First-principles data

At the HSE06@PBE level, an ultrathin sheet of Zr2Hf2Te3Se3S2 shows a computed bandgap of 0.62 eV. At the EAM (force field) level, the (001) MoW surface [P21/m] (15.6 Å thick film) shows a γ_surf of 2.49 J m-2. At the r²SCAN level, the (10-10) Al3In3P3Sb2As surface [P31m] (12.6 Å thick film) shows an E_vac − E_CBM of 3.91 eV. At the DFT-LDA level, the Sb_Bi defect (site 1 of 3) in V3Bi3N8 [Pm] (1 out of 6) shows a length of lattice vector a of 7.483 Å, a lattice constant b of 3.276 Å, a cell parameter along the c axis of 8.678 Å, a ⟨d⟩ from the doped site to its 3 NNs of 2.100 Å and a change in cell volume per atom of -0.157 %. At the GGA-PBEsol level, a (100) slab of CaCO (thickness ≈ 9 Å, Si substituted for the outermost C) shows a density of states N(E) averaged over approximately EF ± 0.2 eV of 0.543 states/eV per atom. At the GGA-PBE level, the neutral Vac_Ge defect (next to 2 Ge and 2 Si) in Ge5Si [Cm] (supercell size: 30 atoms, chemical potential limit: Si-rich) shows an energy of formation of 2.96 eV. At the DFT-LDA level, the (110) GaLi2PTe surface [P4/mmm] (7.6 Å thick film) (remark: doubtful: it includes the strain energy of another functional's geometry) shows a γ_surf of 0.49 J m-2. At the HSE level, the neutral Sn_Ge defect in Sn2GeSi [P-4m2] (32-atom simulation cell, +0.5% equibiaxial strain parallel to (001)) shows a computed widest DOS gap near the Fermi level EF of 0.505 eV and a computed HOMO-LUMO gap of 0.505 eV. According to GGA-PBE, the (110) bcc molybdenum surface (11.2 Å thick film) has a density of states N(E) averaged over approximately EF ± 0.2 eV of 0.844 states/eV per atom. When BN (cubic, F-43m) is measured, the electron affinity is -0.3 eV. At the DFT-LDA level, a sheet of r-BN [R3m] (1 layer) shows an E_vac − E_CBM of 1.45 eV. According to GGA-PBEsol, the (110) rocksalt rubidium bromide surface (9.7 Å thick film) has a γ_surf of 0.21 J m-2. As measured, bulk LiGaO2 (Pna21) has a band gap of 5.6 eV (powder, optical band gap). At the SCAN level, the (010) beta-lithium gallate surface (9.6 Å thick film) shows a computed bandgap of 3.26 eV. At the GGA-PBEsol level, the neutral Vac_In defect in SnInAg2 [P4/mmm] (supercell of 32 atoms) (remark: doubtful) shows a density of states N(E) averaged over approximately EF ± 0.4 eV of 0.356 states/eV per atom. At the GGA-PBE level, a neutral O interstitial in W3GeSi5 [Cm] (27-atom cell) shows a density of states N(E) averaged over approximately EF ± 0.4 eV of 0.197 states/eV per atom. At the r²SCAN level, the (001) CrB-type calcium monosilicide surface (9.7 Å thick film) (remark: doubtful) shows a density of states N(E) averaged over approximately EF ± 0.2 eV of 0.209 states/eV per atom. At the revTPSS level, ReRbN2F2 [C2/c] (remark: doubtful) shows a conduction-band effective mass of 0.43 mₑ.